Computed values

- Si5C7 (Cm), (010)-plane biaxial strain: +1%, cell clamped out of plane: LDA computed bandgap 0.00 eV
- In2AlSb3 (I-4m2): PBEsol computed bandgap 0.19 eV
- pyrite-type ZnSe2: HSEsol computed bandgap 1.60 eV
- PbCa3O4 (C2/m): PBE+D3(BJ) computed bandgap 2.58 eV
- Cd5SnS5Se (P3m1), at a pressure of 0.5 GPa: PBEsol0 computed bandgap 2.13 eV
- vacancy-ordered double perovskite K2PtBr6, -1.5% biaxial strain parallel to (001): LDA computed bandgap 0.55 eV
- B20 CoGe (P2_13): HSE03 computed bandgap 0.00 eV [observed: band gap 0 eV (metallic, no gap)]
- Au2AgIn2 (P3m1), +1.5% biaxial strain parallel to (0001): r2SCAN+D3(BJ) computed bandgap 0.00 eV